Computed values

| Compound | Symmetry | Case | Theory | Remark | Static permittivity | expt. |
|---|---|---|---|---|---|---|
| KSbF$_{4}$ | C2 | - | DFT (PBEsol) | - | 8.4 | - |
| LiTaRuSi | F-43m | - | DFT (PBEsol) | - | 36.0 | - |
| orthorhombic KCNS | - | - | DFT (PBEsol) | - | 6.2 | static permittivity = 7.9 (295 K, dielectric measurement at 2 MHz) |
| CsTlZn$_{2}$P$_{2}$ | P-3m1 | - | DFT (PBEsol) | doubtful | 21.4 | - |
| BaGe$_{4}$O$_{9}$ | P321 | (11-20)-plane biaxial strain: -0.8% | DFT (PBEsol) | - | 12.1 | - |
| Mg$_{2}$CdZnO$_{4}$ | Pm | under uniaxial strain of -0.8% in the [100] direction | DFT (PBEsol) | - | 7.9 | - |
| C$_{8}$H$_{7}$BrSe$_{2}$ | P-1 | - | r2SCAN+D3(BJ)-ATM | doubtful | 4.4 | - |
| GaAl3P4 | Pmm2 | +0.75% biaxial strain in the (100) plane | GAM | - | 10.3 | - |